Simulation summary

compound  space group  system  functional  remark  result  experimental value
MnFe2Al  I4/mmm, No. 139  at 12 GPa  r2SCAN  -  magnetic moment 0.00 μB/atom  MnFe2Al (Fm-3m) at ambient pressure: saturation moment per atom 0.3425 μB (2 K, spontaneous magnetization)
YCuOS  Pmm2, No. 25  at 15 GPa  PBEsol  -  change in volume -11.46 %  -
Bi2MnFeO6  R3  +2% biaxial strain in the (0001) plane, other dimensions held  PBEsol  -  magnetic moment 0.70 μB/atom  -
VSe2  -  sheet, +0.8% biaxial strain in its plane  PBEsol  not the ground state; doubtful  density of states within about 0.2 eV of the Fermi level 0.700 states/eV per atom; largest spin moment on one atom 0.291 μB  -
WMo2ReS8  P-6m2, No. 187  +1% uniaxial strain along [11-20]  PBE+D3(BJ)  -  lattice constant c 23.95 Å; density 6.559 g/cm³; mean distance to the nearest neighbour 2.397 Å; shortest distance from Re to its first shell of neighbours 2.390 Å; longest distance from Re to its first shell of neighbours 2.395 Å; mean transverse strain -0.175 %  -
MoAs  P63/mmc  -  PBE  -  density of states within about 0.2 eV of the Fermi level 0.505 states/eV per atom; mean Fermi velocity 5.271 10⁵ m/s  -
GaAl3PSbAs2  Amm2, No. 38  +3.6% biaxial strain in the (001) plane, other dimensions held  HSE06@PBE  -  calculated smallest direct gap 1.068 eV  -
L12 ScAl3  Pm-3m, No. 221  -  r2SCAN  -  bulk modulus 94 GPa  bulk modulus 99 GPa (L1_2, 298 K)